DFT results

## galena (lead sulfide), neutral S_Pb, supercell of 32 atoms
GGA-PBEsol results
largest spin moment on one atom: 0.511 μB

## GeCrTe3, ultrathin sheet
LAK results
largest spin moment on one atom: 3.242 μB

## MnPtS4, ultrathin sheet
PBE+U results
largest spin moment on one atom: 3.427 μB

## Rh2CoNiTi2Al2 (#65)
DFT-LDA results
remark: doubtful
largest spin moment on one atom: 0.001 μB

## O3-type NaCrS2 (R-3m)
GGA-PBEsol results
largest spin moment on one atom: 2.889 μB
lab value: ordered moment 3 μB (O3-type layered, rhombohedral, for Cr, quoted experimental value)

## cadmium chromium sulfide (#141)
GGA-PBE results
largest spin moment on one atom: 2.923 μB
lab value: CdCr2S4 (normal cubic spinel, Fd-3m): ordered moment 3 μB (single crystal, for Cr, 2 K, SQUID magnetometry)

## CdMnSe2 (#160), (11-20) surface, thickness t = 4.3 Å
GGA-PBEsol results
largest spin moment on one atom: 4.251 μB

## HfVO4 (P21/c), (001) surface, 10.2 Å film
r²SCAN results
largest spin moment on one atom: 1.201 μB

## ilmenite-type MgMnO3
GGA-PBEsol results
largest spin moment on one atom: 2.370 μB
lab value: ordered moment 2.527 μB (for Mn, 3 K, powder neutron diffraction)

## NiAs-type chromium monotelluride
HSE results
largest spin moment on one atom: 3.959 μB
lab value: ordered moment 2.45 μB (NiAs type, for Cr)

## gadolinium scandate (#62)
r²SCAN results
largest spin moment on one atom: 6.756 μB

## V2O5 (Pnma), neutral O vacancy (site 1 of 4), 28-atom cell
GGA-PBE results
remark: doubtful
largest spin moment on one atom: 0.693 μB

## CrBr2 (C2/m), sheet, 1 layer
r²SCAN+rVV10 results
remark: not the ground state
largest spin moment on one atom: 3.553 μB

## cubic strontium titanate, neutral V_Ti, supercell of 35 atoms
AM05 results
largest spin moment on one atom: 0.335 μB

## MnZnS2 (#156)
r²SCAN results
remark: not the ground state
largest spin moment on one atom: 4.413 μB

## Sr3MgIrO6 (#167)
HSE results
largest spin moment on one atom: 0.507 μB

## WV2MoO10 (#81), ultrathin sheet, 1L
GGA-PBE results
largest spin moment on one atom: 0.902 μB

## MnBi2Te4 (#166)
PBE+D3(BJ) results
largest spin moment on one atom: 4.170 μB
lab value: ordered moment 4.04 μB (for Mn, 10 K, neutron powder diffraction)

## CrGaS2Br2 (#25), ultrathin sheet, 1L
GGA-PBEsol results
largest spin moment on one atom: 2.697 μB

## In2Ga9GeAs12 (P3m1), middle pair
revPBE+D3(BJ) results
largest spin moment on one atom: 0.012 μB

## AgCrSTe (#8)
GGA-PBEsol results
largest spin moment on one atom: 2.652 μB

## BaCuF4 (Cmc21), (010) surface, 7.1 Å film
RPBE results
remark: doubtful
largest spin moment on one atom: 0.182 μB

## ramsdellite manganese dioxide
GGA-PBEsol results
remark: not the ground state
largest spin moment on one atom: 2.755 μB
lab value: MnO2 (rutile, P42/mnm): ordered moment 2.34 μB (for Mn, neutron scattering)

## Co3Au (#221), (1 1 1) surface, thickness t = 4.2 Å
GGA-PBE results
largest spin moment on one atom: 1.829 μB